Calculated properties

cubic Ga2ScLa [Fm-3m] by r2SCAN+D3(BJ)+SOC → near-Fermi-level density of states (DOS, window half-width ≈ 0.4 eV) 0.508 states/eV per atom
cubic MoNaF6 [Fm-3m] by r2SCAN → mean atomic volume 17.7 Å³/atom [measured: volume = 17.19 Å³/atom (diffraction)]
orthorhombic silver(I) dicyanamide (AgC2N3) [Pnma] by r2SCAN0 → calculated largest gap near EF 6.053 eV, calculated energy gap between occupied and unoccupied states 6.053 eV
cubic dinickel orthosilicate (Ni2SiO4) [Fd-3m], Ag_Ni, on 1 of 8 sublattice sites by r2SCAN+rVV10 (remark: doubtful: the moment doesn't fit the electron count, so bands are partly filled on this k-mesh) → cell spin magnetic moment 14.88 μB, largest on-site spin moment 1.665 μB
cubic SnCoRuMn [F-43m], Ru_Co[0], 32-atom cell, chemical potentials of the pure elements by PET-OMat-S (machine-learned potential) → formation energy E_f -0.11 eV
CrAuF6 [R-3], neutral Cr vacancy, 32-atom cell by r2SCAN (remark: doubtful) → cell spin magnetic moment 4 μB
orthorhombic AgCo3Ir2 [Pmm2] by GAM → total magnetic moment per atom 0.99 μB/atom
TiCu2 [Cmcm], (010) surface, 11.3 Å film by SCAN+rVV10 → WF 4.72 eV
monoclinic ordered GeSe0.5Te0.5 [Cm], (010) surface, slab thickness = 8.1 Å by r2SCAN → CBM depth below vacuum 4.10 eV
rhombohedral TaCu3SSe3 [R3m] by PBEsol → enthalpy of formation -0.52 eV atom⁻¹
monoclinic digallium tetraiodide (GaI2) [C2], (100) surface, slab thickness = 12.4 Å by r2SCAN+rVV10 → calculated Eg^dir 2.755 eV
monoclinic Hf4Zn3MgN8 [C2] by r2SCAN → mean atomic volume 13.6 Å³/atom
InNH5OF4 [P-1], neutral F vacancy (site 4 of 4), 24-atom cell by HSE06 (remark: doubtful: the result may have an error that comes from the set-up or the analysis) → average outward displacement of the defect's nearest neighbors 0.183 Å
tetragonal CoNdAsO [P4/nmm] by HSE06 → calculated band gap 0.00 eV [measured: band gap = 0 eV (metallic, no gap)]
triclinic TiTl3OF5 [P1], Nb_Ti, on 1 of 4 sublattice sites by SevenNet-0 (machine-learned potential) → substitution energy E_sub 1.69 eV
SrTiO3 [R-3], (11-20) surface, 5.4 Å film by HISS → IP 7.31 eV [measured: SrTiO3 (cubic perovskite, Pm-3m): ionisation energy = 7.5 eV ((001) face, photoelectron spectroscopy)]
rhombohedral GaAlBaB2O7 [R3] by MACE-MPA-0+D3(BJ) (machine-learned potential) → maximum phonon frequency at Γ (simulation cell) 1250 cm-1, formation energy referenced to the R32 phases of BaGa2B2O7 and BaAl2B2O7 -2.650 meV per atom
orthorhombic ZnCa2SrO4 [Cmcm], Ga_Zn, doped with 25% gallium by vdW-DF3-opt1 → calculated largest gap near EF 2.721 eV, calculated energy gap between occupied and unoccupied states 0.000 eV
melilite-type dibarium magnesium disilicate by r2SCAN → enthalpy of formation -3.26 eV atom⁻¹
CdHgAsBr [Pmma], sheet, 2 layers by rVV10 → IP 5.77 eV
K2Ti2O5 [C2/m], (010) surface, 5.7 Å film by HSE06 → calculated band gap 5.13 eV
monoclinic Ni7Pt5 [C2/m] by MEAM (force field) → modulus of rigidity (Hill average) 74.98 GPa, E_Hill 202.2 GPa, Poisson's ratio (Voigt–Reuss–Hill average) 0.348, polycrystalline longitudinal sound velocity 4.621 km/s, isotropic aggregate VS 2.231 km/s, Debye temperature ΘD from the average sound velocity 319.7 K
triclinic NbSe2Cl2 [P-1], 2D slab, 2-layer stack by HSE06+D3 → CBM depth below vacuum 3.77 eV
orthorhombic Rh2SrBa3H10 [Pmm2] by HSE06 → mean atomic volume 15.6 Å³/atom
tetragonal GaCoMn [I4mm], (100) surface, slab thickness = 7.4 Å by HSE06 → total magnetic moment per atom 1.84 μB/atom
Mo3CsTe3, (10-10)-oriented film, ≈9-Å-thick layer by HSE06 (remark: doubtful: the k-mesh, or the interpolation on it, may be too coarse) → WF 2.93 eV
tetragonal Zn6NiFe3V2 [I4mm] by SevenNet-l3i5 (machine-learned potential) → enthalpy of formation -0.04 eV atom⁻¹
spinel nickel orthogermanate, Sn_Ni, doped with 25% tin by mBJ (remark: doubtful: the moment doesn't fit the electron count, so bands are partly filled on this k-mesh) → calculated largest gap near EF 1.298 eV, calculated energy gap between occupied and unoccupied states 0.000 eV
rhombohedral Hg2Cd3SeTe4 [R3m], As_Te (next to 1 Cd and 3 Hg), on 1 of 16 sublattice sites by r2SCAN → a 4.556 Å, unit cell dimension c 56.02 Å, average distance from the impurity site to the 4 nearest atoms 2.582 Å, volume change per atom -1.339 %
Y2Ni2Te [P-6m2] by PBEsol → near-Fermi-level density of states (DOS, window half-width ≈ 0.2 eV) 1.194 states/eV per atom, modulus of rigidity (Hill average) 28.78 GPa, E_Hill 77.66 GPa, C11 121.0 GPa, C12 68.45 GPa, C13 64.26 GPa
TiCu4 [Pnma], (001) surface, 12.8 Å film by vdW-DF-cx → near-Fermi-level density of states (DOS, window half-width ≈ 0.2 eV) 0.587 states/eV per atom
YIr4Ga6 [I-42m], (001) surface, 4.6 Å film by HSE06 → calculated band gap 0.00 eV